Simulation summary

TiMo2Al (P4/mmm) by PET-OMAD-S (machine-learned potential) → volume per atom 15.3 Å3/atom
PbTiO3 (P4mm), +3% biaxial strain in the (001) plane, other dimensions held by optB88-vdW → E_strained − E_unstrained 21.33 meV/atom, direction-averaged in-plane stress σip (positive for tension) 8.451 GPa
LuAsO4 (I4_1/amd) by DFT (PBEsol) (remark: doubtful) → hole effective mass (harmonic mean over directions) 3.509 m0
ZrVC2 (P4/mmm) by DFT (r2SCAN) → elastic-constant Debye temperature TD 795.0 K
Cu3Au-type Pd3Pb by DFT (PBEsol) → a-axis length 4.036 Å, theoretical density 13.30 g/cm^3, average nearest-neighbor distance 2.854 Å [measured: a = 4.036 Å (single crystal, powder X-ray diffraction), density 13.32 g/cm³ (synthetic)]
BeSnS2 (P3m1) by DFT-LDA → E_f -0.66 eV per atom
BeMgZnTe3 (P3m1) by DFT (PBE) → E_f -0.51 eV per atom
rocksalt BaTe by PBE+D3(BJ) → calculated band gap 1.57 eV
CsCl-type MgPd (Pm-3m), +1% biaxial strain in the (001) plane by MS2 → volume per atom 15.4 Å3/atom [measured: unstrained MgPd (Pm-3m): volume 15.78 Å³/atom (diffraction)]
KN3 (R-3m) by DFT (PBEsol) → C13 16.31 GPa, C33 50.76 GPa, C44 2.87 GPa, νH 0.381, longitudinal sound speed in the polycrystalline material 3.826 km s⁻¹, polycrystalline shear wave velocity 1.677 km s⁻¹
NbRu2Al (Fm-3m), at 3 GPa by PET-OMAD-S (machine-learned potential) → bulk modulus K 243 GPa
InAlPAs (P3m1), +2.4% biaxial strain in the (0001) plane by GFN1-xTB (tight binding) → E_strained − E_unstrained 10.39 meV/atom, direction-averaged in-plane stress σip (positive for tension) 2.844 GPa
TiSiC2 (P-4m2), +2% biaxial strain in the (110) plane, other dimensions held by DFT (PBE) → hole effective mass (harmonic mean over directions) 1.233 m0
AlPN2 (P-4m2) by DFT (PBEsol) → theoretical density 3.328 g/cm^3, average nearest-neighbor distance 1.902 Å, a-axis length 3.339 Å, unit-cell parameter c 7.695 Å, P-site bond length averaged over the 4 nearest neighbours 1.894 Å
NaCl-type CaSe by HSE06@PBE → calculated min. direct gap 4.122 eV [measured: smallest direct gap 4.9 eV (NaCl structure, 2 K, at X)]
Pb2TeSe (P4/mmm) by PET-OMAD-S (machine-learned potential) → volume per atom 31.1 Å3/atom